DFT results

α-ClNZr by HSE06 hybrid DFT → calculated direct gap Eg^dir 2.92 eV [measured: ClNZr (R-3m): smallest direct gap = 3.4 eV (at an unstated temperature, by optical absorption)]
F7Ga2Na in Imma by r2SCAN meta-GGA → calculated direct gap Eg^dir 6.05 eV
Cl7Nb3S in P3m1 by HSE06 hybrid DFT → calculated direct gap Eg^dir 1.73 eV
Cl4ErNa in P2/c by HSE06 hybrid DFT (remark: 4f levels left out) → calculated direct gap Eg^dir 6.35 eV
S2SnSr in P21/m by HSE06 hybrid DFT → calculated direct gap Eg^dir 0.67 eV
BaCaSi in Pnma by r2SCAN+rVV10 → calculated direct gap Eg^dir 0.40 eV
As4KrO6Xe in P1 by HSE06 hybrid DFT → calculated direct gap Eg^dir 5.67 eV
H6LiNa2Y in P21/c by r2SCAN meta-GGA → calculated direct gap Eg^dir 2.58 eV